La2Ag3Al (Cm) was studied in LDA (remark: doubtful: it includes the strain energy of another functional's geometry), where its heat of formation equals -0.34 eV atom⁻¹. Within r2SCAN, LaZrPd$_2$Sb$_2$ (P-3m1, #164) is found to have a heat of formation of -1.03 eV atom⁻¹. Within HSE06, RbNa$_2$P (Pmmn, #59) is found to have a calculated band-gap energy of 0.78 eV. Within HSE06, rock-salt barium oxide is found to have a calculated smallest direct gap of 3.193 eV. In the lab, it shows a smallest direct gap of 3.98 eV (NaCl type, single crystal, 2 K, direct gap at X point). lithium thioindate (LiInS$_2$) (R-3m, #166) was studied in MACE-MPA-0+D3(BJ) (machine-learned potential), where its cell volume per atom equals 18.1 Å3/atom. When LiInS2 (Pna21) is measured, the volume is 22.43 Å³/atom (diffraction). Within LDA+U, L21 LaAg$_2$In is found to have a DOS near E$_F$ (about ±0.4 eV) of 0.453 states/eV per atom. Sn$_7$C (P-43m, #215) was studied in PBEsol, where its cell volume per atom equals 29.3 Å3/atom. Ru$_2$NiAl$_3$ (P4/mmm, #123) was studied in r2SCAN, where its calculated band-gap energy equals 0.00 eV.